Simulation summary

| Formula | Symmetry | Case | Theory | Remark | Highest phonon wavenumber at q = 0 (without LO–TO splitting) [cm-1] | expt. |
|---|---|---|---|---|---|---|
| trigonal LaGdO₂S | P3m1 | - | MACE-MPA-0 (machine-learned potential) | without LO-TO splitting | 393 | - |
| trigonal GeSSe | P3m1 | - | PET-MAD-S 1.6+D3(BJ) (machine-learned potential) | without LO-TO splitting | 364 | - |
| trigonal Al₃As₂Sb | P3m1 | +0.5% biaxial strain in the (10-10) plane | DFT (PBEsol) | without LO-TO splitting | 364 | - |
| rhombohedral Pb₂NI | R3̄m | - | DFT (PBE) | without LO-TO splitting | 281 | - |
| Zn3CdF8 | Pm-3m | - | DFT (PBE) | without LO-TO splitting | 447 | - |
| Mo3Al | Fm-3m | - | DFT (PBEsol) | without LO-TO splitting | 330 | - |
| trigonal Al₃P₂As | P3m1 | -1.2% uniaxial strain along [0001] | DFT (PBE) | without LO-TO splitting | 433 | - |
| tetragonal Al₂AsSb | P4̄m2 | - | DFT (PBEsol) | without LO-TO splitting | 356 | - |
| hexagonal CdS | - | +2.25% shear strain between [11-20] and [0001] | PBE+D3(BJ) | without LO-TO splitting | 292 | CdS (F-43m): highest zone-centre phonon = 246 cm⁻¹ (film, 4.1 nm, 100 K, in situ resonant Raman) |
| trigonal Ge₃Si | P3m1 | -1% uniaxial strain along [0001] | DFT (PBEsol) | without LO-TO splitting | 396 | - |
| cubic Li₂PdGa | F4̄3m | - | optB88-vdW | without LO-TO splitting | 422 | - |
| monoclinic ScGaSi₂O₇ | C2 | - | SevenNet-l3i5 (machine-learned potential) | without LO-TO splitting | 1091 | - |